Calculated properties

[PBEsol] ScZrCu2 [Pm]: density of states within about 0.2 eV of the Fermi energy = 0.785 states/eV per atom, average electron speed at the Fermi level = 2.028 10⁵ m/s
[PBE] InB2Sb3 [Imm2, orthorhombic] (remark: doubtful): density of states within about 0.2 eV of the Fermi energy = 0.114 states/eV per atom
[PW91] MoW2Zr [P2/m, monoclinic], shear strain of +4.5% between the [001] and [010] directions: density of states within about 0.2 eV of the Fermi energy = 0.783 states/eV per atom, average electron speed at the Fermi level = 4.948 10⁵ m/s, E_strain = 7.984 meV atom⁻¹, tangential stress = 3.294 GPa
[MACE-MPA-0 (machine-learned potential)] MoTa [Cmmm, orthorhombic], +1.6% (001) biaxial strain: mean atomic volume = 17 Å³/atom
[PBE+U] Rb3Fe2CoF9 [P4/mmm]: E_f = -2.7 eV per atom
[PBEsol] NbZrNO3 [P2_1, monoclinic]: directionally averaged hole effective mass (harmonic mean) = 1.805 mₑ, modulus of rigidity (Hill average) = 103.9 GPa, isotropic Young's modulus in the Voigt–Reuss–Hill (VRH) scheme = 269.3 GPa, VRH Poisson's ratio = 0.296, speed of sound (longitudinal, polycrystalline) = 7.659 km s⁻¹
[rev-vdW-DF2] Fe5Y [P6/mmm, hexagonal] (remark: doubtful: it includes the strain energy of another functional's geometry): E_f = -0.1 eV per atom
[Stillinger-Weber (force field)] Hg6SSe2Te3 [P3m1, trigonal]: modulus of rigidity (Hill average) = 16.25 GPa, isotropic Young's modulus in the Voigt–Reuss–Hill (VRH) scheme = 43.81 GPa, stiffness matrix element C11 = 70.95 GPa, stiffness matrix element C12 = 37.40 GPa, stiffness matrix element C13 = 34.97 GPa, stiffness matrix element C33 = 75.77 GPa
[PBEsol] Sn2HfN4 [Pm, monoclinic]: average distance from the Hf site to its 4 nearest neighbors = 2.052 Å
[PBE+D3(BJ)] ordered In0.125Ga0.875Se [P3m1, trigonal], shear strain of +2.4% between the [1-100] and [0001] directions: directionally averaged hole effective mass (harmonic mean) = 0.191 mₑ, E_strain = 0.478 meV atom⁻¹, tangential stress = 0.242 GPa
[PBE] FeSi [P2_13, cubic], in the RuSi lattice: stiffness matrix element C44 = 80.24 GPa, largest on-site spin moment = 1.195 Bohr magnetons, VRH Poisson's ratio = 0.134, speed of sound (longitudinal, polycrystalline) = 5.250 km s⁻¹, polycrystalline shear wave velocity = 3.413 km s⁻¹, Debye temperature from elastic constants = 470.7 K [expt.: unstrained FeSi (P213): C44 = 139.2 GPa (single crystal, 6.5 K, ultrasonic pulse-echo), Debye temperature = 690 K (from elastic constants, ultrasonic elastic constants)]
[PBE] CoRh [P-6m2, hexagonal], +2% (0001) biaxial strain: mean atomic volume = 13 Å³/atom
[SCAN] AlTi [P4/nmm, tetragonal]: mean atomic volume = 16 Å³/atom
[PBEsol] YSi2NbO8 [I-4, tetragonal], +1.5% (100) biaxial strain (remark: doubtful: the k-points may have missed a band edge, or a crossing of bands): effective mass of electrons = 5.09 mₑ
[PBE+D3(BJ)] CdZnCl4 [C2/m], -1.2% biaxial strain in the (100) plane: lattice parameter a = 11.95 Å, b-axis lattice constant = 3.647 Å, c-axis lattice parameter = 6.381 Å, ρ_calc = 3.885 g cm⁻³, average distance from each atom to its closest neighbor = 2.503 Å, shortest Cd nearest-neighbour distance = 2.623 Å
[PBEsol] W2AlCuO8 [P2, monoclinic], in the CuGaW2O8 lattice: calculated Eg = 0.8 eV
[PET-OMat-S (machine-learned potential)] InAs (remark: without LO-TO splitting): maximum zone-center phonon frequency (no LO-TO splitting) = 199 cm^-1 [expt.: highest zone-centre phonon = 215 cm⁻¹ (polycrystal, far-infrared reflectivity)]
[r2SCAN] TiAlO3 [P3m1, trigonal], at p = 4.5 GPa: calculated Eg = 0.0 eV
[PET-OMat-S (machine-learned potential)] Nb2GaScO8 [C222, orthorhombic]: mean atomic volume = 13 Å³/atom
[PBE] MoTiN [I4_1md, tetragonal]: mean atomic volume = 12 Å³/atom
[PBE] γ-CuTi, at p = 1.5 GPa: relative volume change = -1.113 %
[LDA] Tl2TeCl6 [Fm-3m, cubic] (remark: without LO-TO splitting): maximum zone-center phonon frequency (no LO-TO splitting) = 311 cm^-1
[r2SCAN+D3(BJ)] AgRb2SbCl6 [Fm-3m, cubic], biaxially strained by +2.4% in the (111) plane, cell otherwise fixed: directionally averaged hole effective mass (harmonic mean) = 0.423 mₑ
[r2SCAN+SOC] PtGeSeTe [P4/mmm, tetragonal] (remark: doubtful): density of states within about 0.2 eV of the Fermi energy = 0.368 states/eV per atom
[PBEsol] FeLaO3 [R-3c, rhombohedral], at p = 3 GPa: mean atomic volume = 11 Å³/atom [expt.: FeLaO3 (Pnma) at ambient pressure: volume = 12.10 Å³/atom (50 K, diffraction)]
[PBE] rock-salt ZrN: E_f = -1.8 eV per atom [expt.: formation enthalpy = -372 kJ/mol (298 K)]
[HSE06] CrBr3, sheet: calculated Eg = 2.9 eV
[PET-MAD-S 1.6 (machine-learned potential)] TiMoW2Si5 [Cm, monoclinic]: modulus of rigidity (Hill average) = 126.0 GPa, isotropic Young's modulus in the Voigt–Reuss–Hill (VRH) scheme = 312.0 GPa, VRH Poisson's ratio = 0.239, speed of sound (longitudinal, polycrystalline) = 6.502 km s⁻¹, polycrystalline shear wave velocity = 3.810 km s⁻¹, Debye temperature from elastic constants = 523.5 K
[PBEsol] TaNbV2O10 [Pm]: directionally averaged hole effective mass (harmonic mean) = 1.986 mₑ
[PBE] ordered W0.75Mo0.25S2, 2D slab, +2% in-plane uniaxial strain perpendicular to the shortest lattice vector, other dimensions fixed: calculated direct band gap = 1.793 eV
[PBEsol] KRbO [P4/nmm, tetragonal]: lowest Γ-point phonon frequency excluding acoustic modes (imaginary reported as negative) = -47.28 cm^-1
[SevenNet-l3i5+D3(BJ) (machine-learned potential)] BaSrTi2O6 [P4/mmm], P4/mmm order with 67% unlike pairs: energy relative to the P4/mmm ordering with 33% unlike pairs = 3.336 meV atom⁻¹